Simulation summary

formula, symmetry, system, functional, remark, result, experiment
HfW2O8 (hafnium tungstate), P-3m1, -, rVV10, doubtful: it relaxed to a cell whose proportions differ from the given one's by over 8%, average volume per atom 16.1 Å3/atom, -
BeS4TeZn4, R3m, -, r2SCAN+rVV10, -, theoretical band gap 0.65 eV, -
Rb3InP2, Ibam, on the lattice of K3InP2, PBEsol, doubtful, total (electronic + ionic) dielectric constant 11.6, -
ZnSe (zinc monoselenide), R3m, -, r2SCAN, -, average volume per atom 22.7 Å3/atom, ZnSe (F-43m): volume 22.55 Å³/atom (diffraction)
Al2PtRu2Ti, Cmmm, -, r2SCAN, -, formation enthalpy -0.97 eV per atom, -
Br4CsH2K, I422, -, r2SCAN+SOC, -, average volume per atom 31.9 Å3/atom, -
HfSnZr, I4mm, constrained to the HfNbSn lattice, PBEsol, -, resistivity–mean free path product in the basal plane 30.21 10⁻¹⁶ Ω m²; ρ0 × λ (∥ c) 14.24 10⁻¹⁶ Ω m², -
Na2O6SiTe, R3, -, r2SCAN+D3(BJ), -, average volume per atom 11.2 Å3/atom, -
SSeSnSr, Pmm2, -, PBEsol, without LO-TO splitting, highest Γ-point phonon frequency 215 cm^-1, -
CaPb2Br6, R-3m, -, r2SCAN+rVV10, without LO-TO splitting, highest Γ-point phonon frequency 225 cm^-1, -
Sn3SiO8, R-3, -, rigid-ion Morse (force field), -, bulk modulus 248 GPa, -
CSi3Sn4, P3m1, +2.25% isotropic strain within the (0001) plane, HSE06, -, softest optical mode frequency at q = 0 (negative if unstable) 48.40 cm^-1, -
Sn4SiGe5, Cm, -, PBEsol, -, average volume per atom 26.9 Å3/atom, -
Ge5S4Te, R-3m, -, PBEsol, -, elastic stiffness coefficient c44 71.66 GPa; ν_VRH 0.207; polycrystalline longitudinal elastic wave velocity vl 5.137 km/s; polycrystalline transverse sound velocity 3.123 km/s; ΘD (elastic) 376.8 K, -
Ti4RhAu7, C2/m, -, PBEsol, -, density of states within about 0.4 eV of the Fermi energy 1.013 states/eV per atom; near-EF spin polarization 15.28 %; isotropic shear modulus μ (Hill approximation) 45.55 GPa; VRH-averaged elastic modulus E 125.4 GPa; highest phonon frequency at q = 0 for the cell used in the calculation 239.5 cm^-1; largest atomic spin magnetic moment 0.772 μB, -
TlI (thallium monoiodide), P21/m, -, rVV10, -, average volume per atom 39.5 Å3/atom, TlI (Pm-3m): volume 36.99 Å³/atom (diffraction)